Calculations on hexagonal molybdenum phosphide with PET-OMAD-S (machine-learned potential) yield a cell volume per atom of 14.1 Å³ per atom. In the lab, it shows a volume of 14.35 Å³/atom (diffraction).
Calculations on a (112̄0)-oriented surface of BaSrF₄ in R3̄m (film thickness 4.3 Å) with HSE06@PBE yield a valence band maximum below the vacuum level of 8.67 eV.